Simulation summary

Li6LaYP4 (P2/m) by SevenNet-0+D3(BJ) (machine-learned potential) -> G_VRH 37.67 GPa, VRH Young's modulus 94.90 GPa
ordered AlP0.5As0.5 (R3m) by WC -> incompressibility 77 GPa
InGa2PAs2 (P3m1) by WC (remark: doubtful: it includes the strain energy of another functional's geometry) -> ΔH_f -0.26 eV/atom
ordered Sn0.2Si0.8C (Cm), under uniaxial strain of +0.5% in the [010] direction by GGA-PBEsol -> a-axis length 10.52 Å, length of lattice vector b 3.182 Å, unit-cell edge length c 7.778 Å, D_calc 4.269 g/cm3, average nearest-neighbor distance 1.905 Å, min. C–1NN distance 1.856 Å
LiZnAuSn (F-43m), under 3 GPa by GGA-PBEsol -> density of states N(E) averaged over approximately E_F ± 0.2 eV 0.224 states/eV per atom, average band velocity magnitude at E_F 10.78 10⁵ m/s
B2NP (P-6m2), under 3 GPa by PBE+D3(BJ) -> average volume per atom 12.0 A^3/atom
α-silicon nitride, (0001) biaxial strain, ε = +0.5% by GFN1-xTB (tight binding) -> average volume per atom 11.5 A^3/atom [lab value: unstrained Si3N4 (P31c): volume = 10.49 Å³/atom (diffraction)]
lead bromide (PbBr2), 2D sheet, strained +1.2% along both in-plane axes by revPBE -> computed electronic band gap 2.82 eV
Hf3ZrTi2N6 (Pm), (001) biaxial strain, ε = +1.5% by PET-OMAD-S (machine-learned potential) -> elastic strain energy 5.770 meV atom⁻¹, direction-averaged in-plane stress σ_ip (positive for tension) 5.631 GPa
Hg4GeS6 (Cc), (001) biaxial strain, ε = +0.75% by GGA-PBE -> elastic strain energy 0.417 meV atom⁻¹, direction-averaged in-plane stress σ_ip (positive for tension) 0.441 GPa
PbSnSTe (Pmm2), (001) biaxial strain, ε = -0.5% by GGA-PBE -> elastic strain energy 0.408 meV atom⁻¹, direction-averaged in-plane stress σ_ip (positive for tension) -0.419 GPa
HfNb2MoSi4 (Pmmm), under 10 GPa by vdW-DF-C09 -> density of states N(E) averaged over approximately E_F ± 0.2 eV 0.525 states/eV per atom
LaMg3Si2 (P6/mmm) by GGA-PBEsol -> ΔH_f -0.21 eV/atom
Cd4GeSiO8 (I-4) by MACE-MPA-0 (machine-learned potential) -> ΔH_f -1.73 eV/atom
rock-salt indium nitride by LDA (VWN) -> computed electronic band gap 0.00 eV [lab value: InN (wurtzite, P63mc): band gap = 0.7 eV (298 K, approximate)]
MgCdZn2O4 (Amm2) by GGA-PBEsol -> average volume per atom 13.5 A^3/atom
silver niobate (AgNbO3) (R-3) by MACE-MPA-0 (machine-learned potential) -> ΔE relative to Pm-3m -42.45 meV atom⁻¹
Sr3SbCl3 (Pm-3m) by GGA-PBEsol -> ΔH_f -1.97 eV/atom
Y2InGaO6 (P-6m2) by MACE-MPA-0 (machine-learned potential) -> average volume per atom 13.7 A^3/atom
Sr2NbTiO6 (P4/mmm) by PET-OMAD-S (machine-learned potential) -> average volume per atom 12.4 A^3/atom
TaWS4 (P-6m2), +3% biaxial strain in the (0001) plane by LDA -> average volume per atom 18.3 A^3/atom
TaWCN (R3m) by PET-MAD-S 1.6 (machine-learned potential) -> incompressibility 288 GPa
In6S2Se3Te4 (Cm) by PBE+D3(BJ) -> average volume per atom 29.0 A^3/atom
Cs2YAgCl6 (Fm-3m), +2% biaxial strain in the (001) plane by PET-OMAD-S (machine-learned potential) -> elastic strain energy 2.892 meV atom⁻¹, direction-averaged in-plane stress σ_ip (positive for tension) 0.727 GPa
ordered MoS0.25Se1.75 (Pm), (001) biaxial strain, ε = -1.5% by PBE+D3(BJ) (remark: doubtful) -> CBM effective mass 0.47 mₑ
Pb2SeSO6 (Pm) by GGA-PBEsol -> a-axis length 4.495 Å, length of lattice vector b 5.408 Å, unit-cell edge length c 6.446 Å, D_calc 6.869 g/cm3, average nearest-neighbor distance 1.813 Å, angle β between the conventional lattice vectors a and c 106.5 deg
La2ScAlO6 (R-3) by GGA-PBE -> a-axis length 5.617 Å, unit-cell edge length c 13.54 Å, D_calc 6.002 g/cm3, average nearest-neighbor distance 2.048 Å, min. O–1NN distance 1.936 Å, first-shell O bond distance (max.) 2.091 Å
Zn5HgS6 (P3m1) by SevenNet-0 (machine-learned potential) -> average volume per atom 21.3 A^3/atom
niobium pentoxide (Nb2O5) (Pmm2) by GGA-PBEsol -> a-axis length 3.808 Å, length of lattice vector b 7.314 Å, unit-cell edge length c 6.184 Å, D_calc 5.125 g/cm3, average nearest-neighbor distance 1.917 Å [lab value: Nb2O5 (phase not stated): density = 4.47 g/cm³ (theoretical (fully dense))]
La3InC (Pm-3m) by AM05 -> average volume per atom 27.8 A^3/atom
orthorhombic magnesium silicon nitride, under uniaxial strain of +2% in the [100] direction by GGA-PBE -> elastic strain energy 3.216 meV atom⁻¹, σ (uniaxial, tension positive) 4.892 GPa
ZrTaNbN3 (Imm2) by r²SCAN -> a-axis length 3.147 Å, length of lattice vector b 4.438 Å, unit-cell edge length c 9.616 Å, D_calc 10.07 g/cm3, average nearest-neighbor distance 2.199 Å, min. N–1NN distance 2.157 Å